{"compound": "MoCl3", "space_group": "P63/mcm, #193", "method": "r²SCAN+rVV10", "largest site-resolved magnetic moment [μ_B]": 2.09, "volume magnetization μ0M [T]": 0.34}
{"compound": "PbCrSiO5", "space_group": "P-1", "method": "r²SCAN+U", "largest site-resolved magnetic moment [μ_B]": 1.92, "volume magnetization μ0M [T]": 0.25, "magnitude of the spin polarisation of the Fermi-level density of states [%]": 100, "FM stabilisation energy against the most favourable competing order [meV per magnetic atom]": 13}
{"compound": "UCo2BeSi", "space_group": "P4/nmm, #129", "method": "r²SCAN", "remark": "the magnetic order is undecided", "largest site-resolved magnetic moment [μ_B]": 2.01, "volume magnetization μ0M [T]": 0.07, "magnitude of the spin polarisation of the Fermi-level density of states [%]": 26}
{"compound": "UMnC2", "space_group": "Pnma", "method": "r²SCAN+rVV10", "largest site-resolved magnetic moment [μ_B]": 2.22, "volume magnetization μ0M [T]": 0.00, "magnitude of the spin polarisation of the Fermi-level density of states [%]": 0.0, "FM stabilisation energy against the most favourable competing order [meV per magnetic atom]": -15}
{"compound": "V2O(PO4)", "space_group": "I41/amd, #141", "method": "r²SCAN", "largest site-resolved magnetic moment [μ_B]": 1.91, "volume magnetization μ0M [T]": 0.65, "magnitude of the spin polarisation of the Fermi-level density of states [%]": 100, "FM stabilisation energy against the most favourable competing order [meV per magnetic atom]": 8, "experimental value": "V2O(PO4) (C2/c): ordered moment = 1.2 μB (single crystal, for V, 4 K, single-crystal neutron diffraction); VP0.5O2.5 (alloy, C2/c): saturation moment per atom = 0.0675 μB (2 K, magnetisation)"}
{"compound": "FeZr2S4", "space_group": "Cm, #8", "method": "r²SCAN", "largest site-resolved magnetic moment [μ_B]": 2.55, "volume magnetization μ0M [T]": 0.00, "FM stabilisation energy against the most favourable competing order [meV per magnetic atom]": -18}
{"compound": "VClF", "space_group": "I41md, #109", "method": "r²SCAN+U", "largest site-resolved magnetic moment [μ_B]": 2.28, "volume magnetization μ0M [T]": 0.00, "FM stabilisation energy against the most favourable competing order [meV per magnetic atom]": -28}
{"compound": "Sc3Ti2Pt3C", "space_group": "P63/mcm", "method": "r²SCAN", "remark": "the magnetic order is undecided", "largest site-resolved magnetic moment [μ_B]": 0.36, "volume magnetization μ0M [T]": 0.08, "magnitude of the spin polarisation of the Fermi-level density of states [%]": 9, "FM stabilisation energy against the most favourable competing order [meV per magnetic atom]": 2}
{"compound": "Mn2NiPd", "space_group": "I4/mmm, #139", "method": "r²SCAN", "largest site-resolved magnetic moment [μ_B]": 3.90, "volume magnetization μ0M [T]": 0.00, "magnitude of the spin polarisation of the Fermi-level density of states [%]": 0.0, "FM stabilisation energy against the most favourable competing order [meV per magnetic atom]": -98.2}
{"compound": "Rb2ZnCrF6", "space_group": "P4/mmm, #123", "method": "r²SCAN+U", "largest site-resolved magnetic moment [μ_B]": 3.19, "volume magnetization μ0M [T]": 0.00, "FM stabilisation energy against the most favourable competing order [meV per magnetic atom]": -2.5}
{"compound": "double perovskite Ca2FeReO6", "method": "r²SCAN+U", "largest site-resolved magnetic moment [μ_B]": 3.44, "volume magnetization μ0M [T]": 0.30, "FM stabilisation energy against the most favourable competing order [meV per magnetic atom]": 32, "experimental value": "ordered moment = 4.2 μB (monoclinic double perovskite, low-temperature phase 2, for Fe, 2 K, neutron powder diffraction), saturation moment per atom = 0.22 μB (double perovskite, 4.2 K, at 5 T)"}
{"compound": "AgTcCl6", "space_group": "P-1", "method": "r²SCAN+rVV10", "largest site-resolved magnetic moment [μ_B]": 1.66, "volume magnetization μ0M [T]": 0.13, "magnitude of the spin polarisation of the Fermi-level density of states [%]": 100, "FM stabilisation energy against the most favourable competing order [meV per magnetic atom]": 13}
{"compound": "Rb2Mn3F12", "space_group": "R-3m, #166", "method": "r²SCAN+U", "remark": "the magnetic order is undecided", "largest site-resolved magnetic moment [μ_B]": 4.12, "volume magnetization μ0M [T]": 0.50, "FM stabilisation energy against the most favourable competing order [meV per magnetic atom]": 0.0}
{"compound": "LiMn2GaO6", "space_group": "R3, #146", "method": "r²SCAN+U", "largest site-resolved magnetic moment [μ_B]": 2.62, "volume magnetization μ0M [T]": 0.75, "FM stabilisation energy against the most favourable competing order [meV per magnetic atom]": 2}
{"compound": "Rb2MnSe4", "space_group": "I-42d, #122", "method": "r²SCAN", "largest site-resolved magnetic moment [μ_B]": 4.19, "volume magnetization μ0M [T]": 0.00, "FM stabilisation energy against the most favourable competing order [meV per magnetic atom]": -39}
{"compound": "Ni2FeSe4", "space_group": "C2/m, #12", "method": "r²SCAN", "largest site-resolved magnetic moment [μ_B]": 3.31, "volume magnetization μ0M [T]": 0.16, "magnitude of the spin polarisation of the Fermi-level density of states [%]": 62}
{"compound": "Ni2FeOF5", "space_group": "Pmn21, #31", "method": "r²SCAN+U", "remark": "the magnetic order is undecided", "largest site-resolved magnetic moment [μ_B]": 3.87, "volume magnetization μ0M [T]": 0.00}
{"compound": "Ba2YbSbO6", "space_group": "Fm-3m", "method": "r²SCAN", "largest site-resolved magnetic moment [μ_B]": 0.93}
{"compound": "Sr3MnBi2O", "space_group": "P4/nmm", "method": "r²SCAN", "largest site-resolved magnetic moment [μ_B]": 4.43, "volume magnetization μ0M [T]": 0.00, "FM stabilisation energy against the most favourable competing order [meV per magnetic atom]": -183}
{"compound": "LiMnFeO3", "space_group": "C222, #21", "method": "PBE+U", "largest site-resolved magnetic moment [μ_B]": 4.00, "volume magnetization μ0M [T]": 0.00, "FM stabilisation energy against the most favourable competing order [meV per magnetic atom]": -250}
{"compound": "TlAgF6", "space_group": "P42/m", "method": "r²SCAN", "largest site-resolved magnetic moment [μ_B]": 0.93, "volume magnetization μ0M [T]": 0.00, "FM stabilisation energy against the most favourable competing order [meV per magnetic atom]": -9.6}
{"compound": "Li2MnGeO4", "space_group": "Pmn21", "method": "r²SCAN+U", "largest site-resolved magnetic moment [μ_B]": 4.08, "volume magnetization μ0M [T]": 0.00, "FM stabilisation energy against the most favourable competing order [meV per magnetic atom]": -4}
{"compound": "CuCr2Se4", "space_group": "C2/m, #12", "method": "r²SCAN+rVV10", "largest site-resolved magnetic moment [μ_B]": 2.84, "volume magnetization μ0M [T]": 0.47, "magnitude of the spin polarisation of the Fermi-level density of states [%]": 44, "FM stabilisation energy against the most favourable competing order [meV per magnetic atom]": 12, "experimental value": "CuCr2Se4 (Fd-3m): ordered moment = 2.64 μB (for Cr, by polarised neutron diffraction, on a single crystal), net moment = 0.719 μB/atom (give or take 0.13, at 4.2 K, by magnetisation measurement)"}
{"compound": "Mn2FeGe3", "space_group": "Cmmm, #65", "method": "r²SCAN", "largest site-resolved magnetic moment [μ_B]": 2.44, "volume magnetization μ0M [T]": 0.81, "magnitude of the spin polarisation of the Fermi-level density of states [%]": 7, "FM stabilisation energy against the most favourable competing order [meV per magnetic atom]": 8}